Computed values

N12-SX run on gold indium antimonide Au3InSb2 in I4/mmm, #139, (100)-oriented surface, 7.9 Å thick finished: computed band gap = 0.00 eV
PBEsol run on AuAsO3 in C2/m, #12, (100)-oriented surface, 9.7 Å thick finished: computed band gap = 0.00 eV
PBEsol run on scandium lithium silver selenide Sc4Li3AgSe8 in I-4, #82 finished: computed band gap = 0.77 eV
PBE0-1/3 run on HfTeHI in R3m, #160 finished: computed band gap = 3.08 eV
HSE06 run on magnesium tantalum oxide Mg2Ta2O7 in P-1, #2, (010)-oriented surface, 10.3 Å thick finished: computed band gap = 5.75 eV
PBEsol run on Hg2Zn3Se2Te3 in R3m, #160, (11-20)-oriented surface, 6.5 Å thick finished: computed band gap = 1.12 eV
HSE06 run on PdNiAuIn2 in P3m1, (11-20) surface, 6.6 Å film finished: computed band gap = 0.00 eV
BEEF-vdW run on Ti4Nb4Zn in I4/mmm, (100) surface, 18.7 Å film finished: computed band gap = 0.00 eV
r2SCAN run on strontium calcium tin oxide SrCaSnO4 in Cmcm, #63 finished: computed band gap = 3.56 eV
rVV10 run on CaZnAsCl in R-3m, #166, ultrathin sheet, layer number N = 1 finished: computed band gap = 0.73 eV
HSE06 run on zirconium tin selenide ZrSnSe4 in Imm2, #44, ultrathin sheet, 2 layers thick finished: computed band gap = 0.72 eV
HSEsol run on La5PSb4 in I4/mmm, #139, (100)-oriented surface, 9.0 Å thick finished: computed band gap = 0.15 eV
HSE06 run on Sc-Rh-Ni-Sn compound Sc3RhNi2Sn3, (10-10)-oriented slab, ≈13-Å-thick layer with the outermost Sc substituted by Hf, indices in the ordered crystal's lattice basis finished: computed band gap = 0.00 eV
HSEsol run on Mg-Pt-Cu-In compound MgPtCuIn in F-43m, #216, (110)-oriented surface, 6.7 Å thick finished: computed band gap = 0.00 eV
r²SCAN+D3(BJ) run on palladium niobium telluride PdNb2Te6 in C2/m, #12, ultrathin sheet, 2 layers thick finished: computed band gap = 0.00 eV
HSE06 run on GeBi2Te4 in Cm, #8 finished: computed band gap = 0.60 eV; vs observed: GeBi2Te4 (R-3m): band gap = 0.2 eV